Within DD-RSH-CAM with spin-orbit coupling, monoclinic zinc diphosphide is found to have a computed band gap E$_{g}$ of 1.5 eV. As measured, it has a band gap of 1.6 eV (beta, monoclinic, exciton optical spectroscopy).
cadmium tin diphosphide chalcopyrite was studied in r2SCAN+rVV10, where its computed band gap E$_{g}$ equals 0.8 eV. Experiment gives CdSnP2 (I-42d) a band gap of 1.16 eV (chalcopyrite, 300 K, direct, undoped).
Within an optimally tuned hybrid with spin-orbit coupling, chalcopyrite copper thiogallate in I$\bar{4}$2d, tetragonal is found to have a computed band gap E$_{g}$ of 2.4 eV. When it is measured, the band gap is 2.33 eV.
Y5Bi3 in I4/mmm was studied in r2SCAN+rVV10, where its computed band gap E$_{g}$ equals 0.0 eV.
Within HSE06, IrTeBr in C2/m, monoclinic is found to have a computed band gap E$_{g}$ of 1.7 eV.
Ca$_{2}$CoFeO$_{5}$ in Pmc2$_{1}$, orthorhombic was studied in r²SCAN, where its computed band gap E$_{g}$ equals 0.8 eV.
Within HSE06, orthorhombic potassium borofluoride is found to have a computed band gap E$_{g}$ of 10.8 eV.
MgCu in Pm$\bar{3}$m, cubic was studied in r²SCAN, where its computed band gap E$_{g}$ equals 0.0 eV.
Within HSE06, LiLaO$_{2}$ in I4$_{1}$/amd, tetragonal is found to have a computed band gap E$_{g}$ of 4.3 eV.
Within HSE06, SrPb$_{2}$I$_{6}$ in P$\bar{3}$1m, trigonal is found to have a computed band gap E$_{g}$ of 3.5 eV.
Within PBE, K2SnP2 in Ibam is found to have a computed band gap E$_{g}$ of 1.2 eV.
NaCu$_{3}$O$_{2}$ in Ibam, orthorhombic was studied in HSE06, where its computed band gap E$_{g}$ equals 2.3 eV.
Within r²SCAN, CmFe$_{2}$AsN in Cmcm, orthorhombic is found to have a computed band gap E$_{g}$ of 0.0 eV.
Within r2SCAN+rVV10, Zn(OH)$_{2}$·H$_{2}$O in Fdd2, orthorhombic is found to have a computed band gap E$_{g}$ of 3.8 eV.
TiGeSb in P4/nmm, tetragonal was studied in r²SCAN, where its computed band gap E$_{g}$ equals 0.0 eV.
Within DD-RSH-CAM with spin-orbit coupling, LiLuS2 in R-3m is found to have a computed band gap E$_{g}$ of 3.5 eV.
HfNbF$_{3}$ in Pmmm, orthorhombic was studied in HSE06, where its computed band gap E$_{g}$ equals 0.0 eV.
Within HSE06, Tl$_{2}$AgTaS$_{4}$ in C2, monoclinic is found to have a computed band gap E$_{g}$ of 2.5 eV.
Tl$_{2}$SnS$_{3}$ in P2$_{1}$/m, monoclinic was studied in G0W0 with spin-orbit coupling, where its computed band gap E$_{g}$ equals 1.3 eV. Experiment gives Tl2SnS3 (monoclinic, C2/m) a band gap of 1.44 eV.
Mo2Si4O7(PO4)4 in P-1 was studied in r2SCAN+U, where its computed band gap E$_{g}$ equals 2.9 eV.
CsHgInF6 in Pmmm was studied in HSE06, where its computed band gap E$_{g}$ equals 3.8 eV.
LiSrP in P$\bar{6}$m2, hexagonal was studied in HSEsol, where its computed band gap E$_{g}$ equals 1.4 eV.
LiAgF$_{4}$ in C2/c, monoclinic was studied in HSE06, where its computed band gap E$_{g}$ equals 3.4 eV.
Within HSE06, MgAlF$_{5}$ in Cm, monoclinic is found to have a computed band gap E$_{g}$ of 9.4 eV.
CeGdSc2O6 in Pmc21 was studied in r2SCAN+U, where its computed band gap E$_{g}$ equals 1.7 eV.
Within HSE06, Sm$_{3}$Fe$_{4}$ThO$_{12}$ in Pm, monoclinic (remark: 4f levels left out) is found to have a computed band gap E$_{g}$ of 0.0 eV.
sulvanite Cu3VS4 in P-43m was studied in r²SCAN, where its computed band gap E$_{g}$ equals 1.2 eV. In the lab, it shows a band gap of 1.3 eV (infrared absorption edge).
NaCuHf$_{2}$Se$_{5}$ in Cmcm, orthorhombic was studied in HSE06, where its computed band gap E$_{g}$ equals 1.2 eV.
Within HSE06, cesium trifluorostannate in R3m, rhombohedral is found to have a computed band gap E$_{g}$ of 4.3 eV.
Within DD-RSH-CAM with spin-orbit coupling, cubic Rb2NaBiBr6 in Fm-3m is found to have a computed band gap E$_{g}$ of 4.5 eV.
Within HSE06, Cr$_{2}$SbAsO$_{6}$ in R3, rhombohedral is found to have a computed band gap E$_{g}$ of 4.0 eV.
HoIn3 in Pm-3m was studied in PBE (remark: 4f levels left out), where its computed band gap E$_{g}$ equals 0.0 eV.